Computed values

Calculations on Bi5S8 (space group F-43m) with hybrid DFT (HSE06) yield a density of electronic states g(E) within roughly 0.4 eV on either side of the Fermi level of 0.224 states/eV per atom. Calculations on Mn replacing Cr (Mn(Cr)) in cubic Laves phase TiCr2 (1 out of 16) with vdW-DF-cx (remark: doubtful: it includes the strain energy of another functional's geometry) yield an energy of substitution of -0.47 eV. Calculations on Ca3La6BC2Sn3 (space group C2/m) with DFT (PBEsol) yield an E_f of -0.41 eV per atom. Calculations on a neutral H interstitial in Fe2Pt3Ni3 (space group Pmmm) (32-atom cell) with DFT (r2SCAN) yield a largest displacement of a host atom of 0.098 Å. Calculations on Sn replacing Si (Sn(Si)) (next to 6 Pt and 3 Ti) in Ti3Pt4Si4 (space group C2/m) (1 out of 12) with r2SCAN+SOC yield an energy of substitution of 1.77 eV. With MACE-MPA-0 (machine-learned potential), we obtain for sodium peroxide (space group Cmce) an average volume per atom of 13.9 Å^3/atom. As measured, NaO (P-62m) has a volume of 12.48 Å³/atom (diffraction). Calculations on F replacing O (F(O)) (4-fold site) in ScHf2NbO8 (space group C2) (1 out of 16) with hybrid DFT (HSE06) yield a lattice parameter a of 5.074 Å, a c lattice constant of 10.26 Å, an average nearest-neighbor distance at the doped site of 2.150 Å and a change in average atomic volume of -0.013 %. With DFT (PBEsol), we obtain for a neutral Ta monovacancy (V(Ta)) in TaPO5 (space group P4/nmm) (supercell size: 28 atoms) a net μ_spin per cell of 5 Bohr magnetons. With r2SCAN+SOC, we obtain for the (010) surface of CuIn3 (space group P21/m) (15.8 Å film) a workfunction of 4.18 eV. Calculations on wolframite-type iron vanadate(001) (space group P2/c) (thickness t = 7.1 Å) with PET-OMat-S (machine-learned potential) (remark: not the ground state) yield a specific surface energy of 1.03 J/m^2. Calculations on MgZn2F6(10-10) (space group P-31m) (thickness t = 4.4 Å) with DFT (r2SCAN) yield a CBM depth below vacuum of 3.01 eV. Calculations on Sc4GeBiTe2 (space group P2/m) with hybrid DFT (HSE06) yield a Debye temperature derived from elastic moduli of 303.0 K.